TiBr2 (space group R3m)
functional: rVV10
lowest q = 0 optical phonon frequency ν_opt (minus sign if imaginary): 115.0 cm⁻¹

Mn2B (space group I4/mcm)
functional: MACE-MPA-0 (machine-learned potential)
V/N: 8.9 Å^3/atom
experimental value: volume = 9.29 Å³/atom (diffraction)

Cs2Li4PSb (space group Pmm2)
functional: optPBE-vdW
V/N: 28.7 Å^3/atom

3R-CuAlO2, -1% uniaxial strain along [0001]
functional: r²SCAN
lowest q = 0 optical phonon frequency ν_opt (minus sign if imaginary): 155.2 cm⁻¹
lattice thermal conductivity (κxx + κyy + κzz)/3 at 300 K: 66.21 W m⁻¹ K⁻¹
κ_lat ⊥ c at 300 K: 59.66 W m⁻¹ K⁻¹
lattice thermal conductivity κL along c at 300 K: 79.30 W m⁻¹ K⁻¹
lattice thermal conductivity (κxx + κyy + κzz)/3 at 300 K with one isotope per element: 67.28 W m⁻¹ K⁻¹
experimental value: unstrained CuAlO2 (delafossite, R-3m): thermal conductivity = 3.5 W/(m K) (298 K), thermal conductivity = 3.5 W/(m K) (298 K, bulk material)

Nb2Pd2LiAg (space group Amm2), on the lattice of Zr2Pd2LiAg
functional: r²SCAN
remark: without LO-TO splitting
highest phonon wavenumber at q = 0 (without LO–TO splitting): 402 cm⁻¹

Ag2CdVTe4 (space group I-42m)
functional: HSE06
V/N: 32.3 Å^3/atom

ordered PbGe0.75Sn0.25 (space group R3m)
functional: PET-OMat-S (machine-learned potential)
ΔEf: 0.22 eV per atom

Cd2HgSeTe2 (space group Cm), +3.38% shear strain between [001] and [010]
functional: DSH
calculated band-gap energy: 1.00 eV

Ra2MgF6 (space group I4/mmm)
functional: r²SCAN
electron effective mass m*: 0.42 m0

YRu2GeSi (space group I4mm), +2% biaxial strain in the (001) plane
functional: rMS-RPBEl
V/N: 17.5 Å^3/atom

RhAl3S6 (space group R-3)
functional: GGA-PBEsol
lowest q = 0 optical phonon frequency ν_opt (minus sign if imaginary): 143.1 cm⁻¹

Ag2HgGeSe3Te (space group Cm)
functional: HSE06
ΔEf: -0.27 eV per atom

MgLaNO (space group P4/mmm)
functional: LAK
V/N: 15.7 Å^3/atom

ordered Si0.5Ge0.5 (space group P-6m2)
functional: PET-OMat-S (machine-learned potential)
remark: without LO-TO splitting
highest phonon wavenumber at q = 0 (without LO–TO splitting): 448 cm⁻¹
experimental value: Si0.5Ge0.5 (diamond-type random alloy, Fd-3m): highest zone-centre phonon = 490 cm⁻¹ (film, 300 K, Raman scattering)

H4SnAs2F2 (space group C2/m)
functional: HSE06+D3(BJ)
ΔEf: -0.55 eV per atom

Rb2AgRhF6 (space group Fm-3m)
functional: LDA
Δn (ne − no): 0.000

Ti6NbMo2Ni3 (space group Cmmm)
functional: PET-OMat-S (machine-learned potential)
arithmetic mean of the Voigt and Reuss shear moduli: 40.41 GPa
Hill Young's modulus EH: 111.3 GPa
highest phonon frequency at q = 0 for the cell used in the calculation: 277.4 cm⁻¹
ΔE_mix vs. P4/mmm Ti2NbNi and P4/mmm Ti2MoNi: 11.00 meV per atom
Hill-averaged Poisson ratio: 0.377
aggregate compressional wave velocity VP: 5.441 km/s

RaPbTeO6 (space group P312)
functional: GGA-PBEsol
V/N: 17.2 Å^3/atom

LuTiGe4 (space group Amm2)
functional: PET-OMAD-S (machine-learned potential)
ΔEf: -0.57 eV per atom

TiVC2 (space group P-6m2)
functional: LDA
mean density of states in a window of roughly ±0.2 eV centred on EF: 0.343 states/eV per atom
mean carrier speed at the Fermi energy: 4.379 10⁵ m/s

TaNbV2O10 (space group Amm2)
functional: SevenNet-0 (machine-learned potential)
V/N: 16.4 Å^3/atom

InGaB3Sb5 (space group Cm)
functional: LDA
mean density of states in a window of roughly ±0.2 eV centred on EF: 0.059 states/eV per atom

Ba3GaO (space group Pm-3m)
functional: r²SCAN
V/N: 32.0 Å^3/atom

HgZnSi2P4 (space group I-4)
functional: PET-MAD-S 1.6+D3(BJ) (machine-learned potential)
V/N: 19.7 Å^3/atom

Pt3Ga (space group R-3m)
functional: HSE06
calculated band-gap energy: 0.00 eV

Ba4FeCuO6 (space group C2/m)
functional: r²SCAN
remark: doubtful: two programs disagree under PBEsol
mean nearest-neighbor separation: 2.119 Å
unit-cell parameter b: 12.77 Å
Fe-site bond length averaged over the 4 nearest neighbours: 1.841 Å

Sn2Pb2S2TeSe (space group Pm)
functional: v2-sregTM
mh* (harmonic average over directions): 0.438 m0

CsErS2 (space group R-3m), +2.4% biaxial strain in the (0001) plane
functional: PBEsol+SOC
maximum atom-resolved spin moment: 2.591 Bohr magnetons
magnitude of the largest atomic orbital magnetic moment: 3.971 Bohr magnetons

Ti4Zn (space group I4/mmm), -2.4% biaxial strain in the (100) plane
functional: HSE06
mean density of states in a window of roughly ±0.2 eV centred on EF: 0.748 states/eV per atom
energy relative to the unstrained structure: 15.77 meV per atom
avg. in-plane stress (+ = tension): -6.570 GPa

In3Ga2P5 (space group R3m)
functional: GGA-PBEsol
remark: without LO-TO splitting
highest phonon wavenumber at q = 0 (without LO–TO splitting): 369 cm⁻¹

LaAu4 (space group I4/mmm)
functional: HSE06
lowest q = 0 optical phonon frequency ν_opt (minus sign if imaginary): 15.03 cm⁻¹

CaSc2Ir3 (space group P4/mmm)
functional: optB88-vdW
mean density of states in a window of roughly ±0.2 eV centred on EF: 0.412 states/eV per atom